Computed values

Mo3B2 [P4/mbm], (100) surface, 12.0 Å film; LDA (remark: doubtful: it includes the strain energy of another functional's geometry); surface energy 3.56 J/m2
HfNi2Si2 [I4/mmm], (100) surface, 7.4 Å film; WC; theoretical band gap 0.00 eV
Fe4Mn2CoPt [No. 123]; PET-OMat-S (machine-learned potential); elastic constant C44 104.4 GPa; highest zone-centre vibration of the computed cell 295.9 cm⁻¹; energy of mixing from Fe4Co3Pt and Fe4Mn3Pt in the P4/mmm structure 9.634 meV/atom
Cu2Al3 [P-3m1], (0001) surface, 10.1 Å film; PBE; work function 4.25 eV
Li4CdP2 [R-3m], (11-20) surface, 6.6 Å film; HSE06@PBE; theoretical smallest direct gap 1.741 eV
TaC [F-43m], (110) surface, 8.5 Å film; WC; density of states within about 0.2 eV of the Fermi level 0.344 states/eV per atom
Ta2NbC3 [No. 139]; PET-OMAD-S (machine-learned potential); volume 11.0 Å³/atom
Al2CS [R3m]; PET-MAD-S 1.6 (machine-learned potential); lowest optical phonon at the zone centre (negative if imaginary) 152.3 cm⁻¹
Cd2ZnTe3 (010) [No. 44], 13.5 Å film; PBEsol; theoretical band gap 1.28 eV
rhombohedral Bi2Te3; PBE+D3(BJ) (remark: doubtful: the gap is so narrow that the bands may be inverted); hole mass (harmonic mean over directions) 0.064 m_e [lab value: hole mass = 0.21 m_e (300 K)]
Ni3Ga4 [C2/m], (001) surface, 4.6 Å film; PET-OMat-S (machine-learned potential); surface energy 0.97 J/m2
Ta2O5 [Cmmm], (010) surface, 13.0 Å film; PBEsol; electron affinity 4.67 eV [lab value: Ta2O5 (phase not stated): electron affinity = 3.3 eV]
FeIrAl2 (110) [No. 225], 8.3 Å film; PBEsol; theoretical band gap 0.00 eV
monoclinic InSe, isolated sheet, 2 layers; HSE06; electron affinity 3.68 eV [lab value: InSe (layered, R3m): electron affinity = 4.45 eV (few layers)]
Na3OBr [No. 221], substitutional Te on the Br site, 1 in 8; PET-OMat-S (machine-learned potential); substitution energy 1.79 eV
NbSb2O7F [No. 65]; SevenNet-0 (machine-learned potential); elastic Debye temperature 604.8 K
NbMoS4 [No. 187], neutral H interstitial, 24-atom cell; GFN1-xTB (tight binding); density of states within about 0.4 eV of the Fermi level 0.343 states/eV per atom
Hf2VTiSi4 [No. 6]; PBEsol; density of states within about 0.4 eV of the Fermi level 0.480 states/eV per atom
In2Ga2AlAs5 (010) [No. 8], 6.1 Å film; LDA; mean distance to the nearest neighbour 2.467 Å; distance between the film's outermost nuclei 4.744 Å; shortest distance between two atoms 2.414 Å
GaB2Al3N6 [No. 157], neutral B vacancy defect, 36-atom cell; rSCAN; net spin moment of the cell 3 μB; largest spin moment on one atom 0.503 μB
ordered NiGe0.5Si0.5 [No. 11], substitutional In on the Si site, 1 in 8; PBE (remark: doubtful: it includes the strain energy of another functional's geometry); substitution energy 1.14 eV
Cs2InBiBr5Cl [I4mm]; HSE06 (remark: doubtful: it includes the strain energy of another functional's geometry); energy of mixing from Cs2InBiCl6 and Cs2InBiBr6 in the Fm-3m structure 0.737 meV/atom
GaAlNAs (11-20) [No. 160], 5.4 Å film; PBE+D3; theoretical smallest direct gap 0.599 eV
Ga2TeSe [R3m], sheet, 1 layer; PET-MAD-S 1.6+D3(BJ) (machine-learned potential); cleavage energy 0.29 J/m2